{"compound": "2H-gallium monoarsenide", "system": "+2.4% uniaxial strain along [11-20]", "method": "GGA-PBEsol", "volume per atom [A^3/atom]": 23, "experimental value": "unstrained GaAs (F-43m): volume 22.59 Å³/atom (diffraction)"}
{"compound": "monoclinic MgGeO3 (magnesium metagermanate)", "space_group": "C2/m, #12", "system": "+1.5% uniaxial strain along [100]", "method": "PET-MAD-S 1.6 (machine-learned potential)", "volume per atom [A^3/atom]": 11, "experimental value": "unstrained MgGeO3 (C2/c): volume 10.88 Å³/atom (293 K, diffraction)"}
{"compound": "rock-salt caesium chloride", "space_group": "Fm-3m, #225", "method": "MACE-MPA-0 (machine-learned potential)", "volume per atom [A^3/atom]": 44, "experimental value": "volume 43.24 Å³/atom (diffraction)"}
{"compound": "monoclinic barium bismuth oxide", "space_group": "C2/m, #12", "method": "MACE-MPA-0 (machine-learned potential)", "volume per atom [A^3/atom]": 17, "experimental value": "volume 16.51 Å³/atom (diffraction)"}
{"compound": "cubic TaNbW2", "space_group": "F-43m, #216", "system": "at 3 GPa", "method": "GGA-PBE", "volume per atom [A^3/atom]": 17}
{"compound": "tetragonal lead(II) titanate", "space_group": "P4mm, #99", "method": "rev-vdW-DF2", "volume per atom [A^3/atom]": 13, "experimental value": "volume 12.68 Å³/atom (298 K, diffraction)"}
{"compound": "trigonal ScYAl2O6", "space_group": "P-3m1, #164", "method": "MACE-MPA-0 (machine-learned potential)", "volume per atom [A^3/atom]": 11}
{"compound": "monoclinic GeSiN2O", "space_group": "Cc, #9", "method": "GGA-PBEsol", "volume per atom [A^3/atom]": 13}
{"compound": "hexagonal ZrSSe", "space_group": "P-6m2, #187", "method": "optB88-vdW", "volume per atom [A^3/atom]": 24}
{"compound": "orthorhombic Ag5PdSn2", "space_group": "Pmm2, #25", "method": "r²SCAN", "volume per atom [A^3/atom]": 18}
{"compound": "tiemannite (mercury(II) selenide)", "system": "-0.75% biaxial strain in the (001) plane", "method": "GGA-PBEsol", "volume per atom [A^3/atom]": 29, "experimental value": "unstrained HgSe (F-43m): volume 27.98 Å³/atom (diffraction)"}
{"compound": "monoclinic Mn2AlSb", "space_group": "P21, #4", "system": "+0.8% biaxial strain in the (100) plane", "method": "GGA-PBE", "volume per atom [A^3/atom]": 15}
{"compound": "orthorhombic Ag2PdO2", "space_group": "Immm, #71", "system": "+3.6% biaxial strain in the (001) plane", "method": "GGA-PBE", "volume per atom [A^3/atom]": 15, "experimental value": "unstrained Ag2PdO2 (Immm): volume 13.56 Å³/atom (diffraction)"}
{"compound": "NbMoTiVSi4", "space_group": "Pmm2", "system": "-2.4% biaxial strain in the (010) plane", "method": "LDA", "volume per atom [A^3/atom]": 14}
{"compound": "rutile (titanium(IV) oxide)", "system": "+3% uniaxial strain along [110]", "method": "GGA-PBEsol", "volume per atom [A^3/atom]": 11, "experimental value": "unstrained TiO2 (P42/mnm): volume 10.41 Å³/atom (diffraction)"}
{"compound": "rhombohedral RuNiSi4", "space_group": "R-3m, #166", "method": "GGA-PBEsol", "volume per atom [A^3/atom]": 14}
{"compound": "tetragonal Ca2ZrTiO6", "space_group": "P4mm, #99", "method": "GGA-PBE", "volume per atom [A^3/atom]": 14}
{"compound": "zinc-blende copper monochloride", "space_group": "F-43m, #216", "system": "+4.5% uniaxial strain along [110]", "method": "GFN1-xTB (tight binding)", "volume per atom [A^3/atom]": 21, "experimental value": "unstrained CuCl (F-43m): volume 19.90 Å³/atom (diffraction)"}
{"compound": "Cu2TaN2Br", "space_group": "P-6m2", "method": "LDA", "volume per atom [A^3/atom]": 13}
{"compound": "BaSi2", "space_group": "P6/mmm", "method": "GGA-PBEsol", "volume per atom [A^3/atom]": 24, "experimental value": "volume 26.87 Å³/atom (diffraction)"}
{"compound": "SiGe", "space_group": "P63/mmc", "method": "r²SCAN", "volume per atom [A^3/atom]": 18}
{"compound": "SiO2", "space_group": "C2/c", "method": "PET-OMat-S (machine-learned potential)", "volume per atom [A^3/atom]": 15, "experimental value": "volume 17.22 Å³/atom (diffraction)"}
{"compound": "orthorhombic Ni5Ga3", "space_group": "Cmmm, #65", "method": "TPSS", "volume per atom [A^3/atom]": 12, "experimental value": "volume 11.92 Å³/atom (diffraction)"}
{"compound": "Eu2Y3Co5Ga", "space_group": "Cmcm", "method": "PBE+U", "volume per atom [A^3/atom]": 21}